DFT results

W3Ta8Mo (space group Immm), at 16 GPa; EAM (force field); average volume per atom 16.1 Å³ per atom
TaZn7 (space group Fm-3m); r²SCAN; average volume per atom 14.8 Å³ per atom
anatase TiO2 (space group I41/amd), +1% biaxial strain in the (100) plane; PET-MAD-S 1.6 (machine-learned potential); average volume per atom 11.5 Å³ per atom [experiment: unstrained TiO2 (I41/amd): volume 11.17 Å³/atom (diffraction)]
ScInSe3 (space group P21/m); r²SCAN; average volume per atom 28.0 Å³ per atom
Nb5Mo (space group P4/mmm); GGA-PBEsol; average volume per atom 17.1 Å³ per atom
Ba3GeSn2O9 (space group P-3m1); HSE03; average volume per atom 13.3 Å³ per atom
In4N2PAs (space group I-4); optB88-vdW; average volume per atom 21.1 Å³ per atom
VIr2Zn (space group P4/mmm), +1% biaxial strain in the (001) plane; GGA-PBEsol; average volume per atom 13.6 Å³ per atom
CdZn2Se3 (space group P3m1); HSE06; average volume per atom 25.0 Å³ per atom
BaSe2Te (space group Cc); GGA-PBEsol; average volume per atom 35.1 Å³ per atom
BeZnSe2 (space group P3m1); r²SCAN; average volume per atom 20.0 Å³ per atom
zinc-blende MgSe (space group F-43m); WC; average volume per atom 26.7 Å³ per atom
Ti2NbGa (space group Fm-3m); rMS-RPBEl; average volume per atom 16.4 Å³ per atom
hexagonal Sb2Te (space group P-3m1), -0.75% biaxial strain in the (10-10) plane; r2SCAN+D3(BJ); average volume per atom 31.4 Å³ per atom
Au3Ag (space group Pmm2), at 1.5 GPa; vdW-DF-cx; average volume per atom 16.9 Å³ per atom
TiCo3 (space group R-3m); EAM (force field); average volume per atom 12.6 Å³ per atom [experiment: TiCo3 (Pm-3m): volume 11.80 Å³/atom (diffraction)]
Ga2Al3N5 (space group I4/mmm), at 2 GPa; r²SCAN; average volume per atom 8.7 Å³ per atom
YAgCu (space group I4mm); LDA; average volume per atom 18.1 Å³ per atom
ordered GeS0.5Se0.5Te (space group Imm2); N12; average volume per atom 24.0 Å³ per atom
Li2NaTaS4 (space group P-42m), +3% biaxial strain in the (001) plane; MACE-MPA-0 (machine-learned potential); average volume per atom 34.1 Å³ per atom
CdGe2I6 (space group C2/m); SCAN+rVV10; average volume per atom 36.1 Å³ per atom
Pt, +3% uniaxial strain along [001]; SCAN; average volume per atom 14.9 Å³ per atom [experiment: unstrained Pt (Fm-3m): volume 15.08 Å³/atom (diffraction)]
Co2RhNi3Mg6 (space group Immm), -1% biaxial strain in the (001) plane; r2SCAN+SOC; average volume per atom 13.5 Å³ per atom
Na2CdSnS3Se (space group Cm); GGA-PBEsol; average volume per atom 27.3 Å³ per atom